1. Be5Se2Te3 (I-4m2): TM average volume per atom 19.9 Å^3/atom
2. Rb$_{2}$AsOF$_{5}$ (I4mm, no. 107), -0.5% isotropic strain within the (110) plane: SevenNet-l3i5 (machine-learned potential) average volume per atom 18.9 Å^3/atom
3. chalcopyrite cadmium tin arsenide (I$\bar{4}$2d, no. 122): rSCAN average volume per atom 28.3 Å^3/atom
4. Pt$_{4}$Ru (R$\bar{3}$m, no. 166): hybrid DFT (HSE06) average volume per atom 14.7 Å^3/atom
5. scheelite-type barium tungstate: DFT (r2SCAN) average volume per atom 16.9 Å^3/atom
6. AgBS$_{2}$ (I$\bar{4}$2d, no. 122): DFT (r2SCAN) average volume per atom 16.1 Å^3/atom
7. Pt$_{3}$Cs$_{2}$Te$_{4}$ (Fmmm, no. 69): PET-MAD-S 1.6 (machine-learned potential) average volume per atom 34.6 Å^3/atom
8. ordered Pd$_{2}$Si$_{0.75}$Ge$_{0.25}$ (I4mm, no. 107): DFT (r2SCAN) average volume per atom 14.8 Å^3/atom
9. ThCaBr$_{6}$ (C2/m, no. 12): HSE06+D3(BJ) average volume per atom 34.2 Å^3/atom
10. hcp cadmium: HSE12s average volume per atom 22.2 Å^3/atom; vs experiment: volume 21.59 Å³/atom (diffraction)
11. Fe6IrRh2Au3 (C2/m): DFT (r2SCAN) average volume per atom 14.1 Å^3/atom
12. PtNiMo$_{2}$Ti$_{8}$ (I4/mmm, no. 139), -0.75% isotropic strain within the (100) plane: DFT (PBEsol) average volume per atom 15.2 Å^3/atom